First-principles data

Compound, Space group, Case, Theory, Remark, Result, expt.
Na3VB6O13, P2_12_12_1, -, BEEF-vdW, it relaxed far from the starting structure, a-axis length 7.773 Å; cell parameter along the b axis 10.348 Å; c 12.845 Å, "a = 7.736, b = 10.188, c = 12.57 Å (273 K, diffraction, on the paper's own axes)"
MoBr3 (molybdenum bromide), Pmmn, -, r2SCAN0, -, volume per atom 31.9 Å³/atom, volume = 28.53 Å³/atom (diffraction)
perovskite KCoF3, Pm-3m, -, r2SCAN+rVV10, the highest polar mode's, zone-center transverse-optic mode frequency ωTO 456 cm^-1, -
K4Nb6O17, Pna21, -, PBE+D3, without LO-TO splitting, highest optical phonon frequency at Γ 900 cm^-1, -
Sm2Ti2O5S2, I4/mmm, on the r2SCAN structure, DD-RSH-CAM, 4f levels left out, calculated bandgap 2.70 eV, band gap = 2.13 eV
CdI2-type GeI2, P-3m1, -, "HSE06, corrected for spin-orbit coupling", -, calculated bandgap 2.53 eV, band gap = 2.59 eV (optical measurement)
δ-HfN, -, -, RPBE, -, shear modulus (isotropic average) 145 GPa; polycrystalline Young's modulus E 364 GPa; Poisson's ratio of a randomly oriented polycrystal 0.259; single-crystal elastic constant C11 538 GPa; single-crystal elastic constant C12 108 GPa; single-crystal elastic constant C13 108 GPa, "shear modulus = 141 GPa (isotropic average), Young's modulus = 464 GPa (NaCl type), Poisson's ratio = 0.28 (sound velocity), C11 = 679 GPa (rock salt), C12 = 119 GPa (295 K, neutron scattering)"
L21 Ni2MnGa, -, -, B3LYP, -, spin moment of nickel 0.75 μB; spin moment of manganese 3.98 μB, "ordered moment = 0.24 μB (L2_1, for Ni, extrapolated to 0 K by fit, polarised neutron scattering), ordered moment = 2.74 μB (L2_1, for Mn, extrapolated to 0 K, polarised neutron scattering)"